Simulation summary

Crystal & Symmetry & System & measured & Method & Calculated band gap [eV] \\
\hline
ZrPtSn & F-43m, #216 & - & - & GW (G0W0@PBE) & 1.21 \\
LiBiI$_4$ & Imma, #74 & - & - & HSE06@PBE & 2.35 \\
HfZrMo$_4$N$_6$ & C2/m, #12 & - & - & PW91 & 0.00 \\
double perovskite Cs$_2$CuBiCl$_6$ & - & 8 GPa & - & DFT-HSE06 & 1.91 \\
Mg$_2$SnSiO$_6$ & R3, #146 & +2.25% equibiaxial strain in (10-10), other strain components zero & - & vdW-DF-C09 & 2.99 \\
Cd$_2$Zn$_3$S$_4$Se & R3m, #160 & -3.6% equibiaxial strain in (0001), other strain components zero & - & DFT-PBE & 0.65 \\
RbAlH$_4$ & I-4m2, #119 & - & - & HSE06@PBE & 5.15 \\
SnSi$_5$C$_6$ & P3m1, #156 & - & - & DFT-PBE & 0.77 \\
2H-tungsten(IV) telluride & P6$_3$/mmc, #194 & - & WTe2 (1T' monolayer, Pmn21): band gap 0.06 eV (monolayer, film, ARPES) & HSEsol & 1.24 \\
GaTiO$_3$ & Pm-3m, #221 & - & - & DFT-PBEsol & 0.00 \\
Al$_7$P$_4$As$_2$Sb & P1, #1 & lattice parameters set to Ga$_7$P$_4$As$_2$Sb values & - & PBE+D3(BJ) & 0.75 \\
silicon(IV) oxide & Cc, #9 & - & SiO2 (amorphous, fused silica): band gap 9.0 eV (298 K) & DFT-PBEsol & 5.60 \\
W$_2$MoO$_9$ & Cmmm, #65 & +0.75% biaxial strain parallel to (001) & - & DFT-PBE & 0.27 \\
YGa2N3 & Cmcm & on the lattice of YSc2N3 & - & DFT-HSE06 & 0.68 \\
Ge$_4$SeTe$_3$ & C2/m, #12 & 8 GPa & - & DFT-PBEsol & 0.00 \\
WMoSe$_2$Te$_2$ & P-6m2, #187 & - & - & HSE06@PBE & 1.21 \\